Computed values

Ca2CdSO6 (R-3); r²SCAN+D3(BJ)-ATM; cell volume per atom 11.0 Å³/atom
fluorite-type BaBr2 (Fm-3m); PET-OMAD-S (machine-learned potential); cell volume per atom 36.9 Å³/atom [measured: BaBr2 (Pnma): volume = 33.90 Å³/atom (diffraction)]
Pt2CuGa (P4/mmm); MACE-MPA-0 (machine-learned potential); cell volume per atom 14.3 Å³/atom
CuPt-ordered InGaP2, under biaxial strain of +1% in the (10-10) plane; PET-OMat-S+D3(BJ) (machine-learned potential); cell volume per atom 23.1 Å³/atom
Ti8Al2BiSb (P-1); N12; cell volume per atom 17.2 Å³/atom
Ti2FeIr2NiAl2 (P-4m2); r²SCAN-L; cell volume per atom 13.4 Å³/atom
B2 CoAl, under biaxial strain of +3% in the (111) plane; EAM (force field); cell volume per atom 13.6 Å³/atom
Ga4AsSb3 (R3m); DFT (LDA); cell volume per atom 26.4 Å³/atom
BaCuAuF6 (C2); DFT-HSE06; cell volume per atom 17.0 Å³/atom
Mg2Ag4Si2SeS7 (Pm); DFT-PBEsol; cell volume per atom 21.4 Å³/atom
SrSn2Se3 (Immm); DFT-r2SCAN; cell volume per atom 28.7 Å³/atom
Ba3Ti2S7 (I4/mmm); optB88-vdW; cell volume per atom 24.6 Å³/atom
CaAs2 (P2_1/m); DFT-HSE06; cell volume per atom 23.1 Å³/atom
AlBN2 (R3m), under biaxial strain of +3% in the (0001) plane; DFT-PBEsol; cell volume per atom 8.6 Å³/atom
CuInSn (F-43m); PET-OMat-S (machine-learned potential); cell volume per atom 22.0 Å³/atom
OsHCl6 (C2/m), at 2 GPa; rVV10; cell volume per atom 20.5 Å³/atom
InGaSe3 (Cc); DFT-PBEsol; cell volume per atom 26.6 Å³/atom
zinc-blende ScN (F-43m); rSCAN; cell volume per atom 14.5 Å³/atom [measured: ScN (Fm-3m): volume = 10.94 Å³/atom (diffraction)]
V2Fe (P-3m1), at p = 2.5 GPa; HISS; cell volume per atom 11.6 Å³/atom
CaCoRuGe2 (I-4m2); MACE-MPA-0 (machine-learned potential); cell volume per atom 17.6 Å³/atom
TiTa7 (P4/mmm); EAM (force field); cell volume per atom 18.0 Å³/atom
Ga2Al2P3Sb (C2), at p = 6 GPa; PET-OMat-S (machine-learned potential); cell volume per atom 21.2 Å³/atom
Ta2NbSi (Ama2), +1% biaxial strain in the (010) plane; WC; cell volume per atom 16.5 Å³/atom
SrCu2O3 (Pmmn); HSE12s; cell volume per atom 13.1 Å³/atom